Computed values

crystal	space group	measured	method	result
BaBO2(OH)	P21/c	-	r²SCAN	electronic permittivity 2.98; lowest optical vibration at Γ 41 cm⁻¹; highest vibration at Γ, with the longitudinal shift 3038 cm⁻¹
NbMoO5Cl	Pm, No. 6	-	r²SCAN	electronic permittivity 4.36
Rb2KLuF6	P2_1/c, No. 14	-	r²SCAN	electronic permittivity 2.01; lowest optical vibration at Γ 37 cm⁻¹; highest vibration at Γ, with the longitudinal shift 482 cm⁻¹
caesium aluminate	Fd-3m, No. 227	-	r²SCAN	electronic permittivity 3.07; lowest optical vibration 74 cm⁻¹; highest vibration at Γ, with the longitudinal shift 920 cm⁻¹; width of negative permittivity between 770 and 1250 cm⁻¹ 70 cm⁻¹
Cs3BiBr6	P42/m	-	r²SCAN	electronic permittivity 3.40
PdP4S5	Cm, No. 8	-	r²SCAN	electronic permittivity 6.94
Na3CaW4O7N5	P1, No. 1	-	r²SCAN	electronic permittivity 6.86; lowest optical vibration at Γ 67 cm⁻¹; highest vibration at Γ, with the longitudinal shift 1084 cm⁻¹; total width of the hyperbolic ranges 659 cm⁻¹; lowest polar vibration 67 cm⁻¹
K3Na2F5	I4/mmm, No. 139	-	r²SCAN	electronic permittivity 1.90; lowest optical vibration -23 cm⁻¹; highest vibration at Γ, with the longitudinal shift 390 cm⁻¹
SrZn(SCN)4	C2	-	r²SCAN	electronic permittivity 3.04; lowest optical vibration at Γ 40 cm⁻¹; highest vibration at Γ, with the longitudinal shift 2210 cm⁻¹
Pb3SnTe4	R-3m, No. 166	Sn0.25Pb0.75Te (alloy, Fm-3m): electronic permittivity 38 (film, 300 K, infrared reflectivity)	r²SCAN	electronic permittivity 27.71
K2ThSb2	P-3m1	-	r²SCAN	electronic permittivity 9.17
K2Lu2HfO6	C2/m, No. 12	-	r²SCAN	electronic permittivity 3.27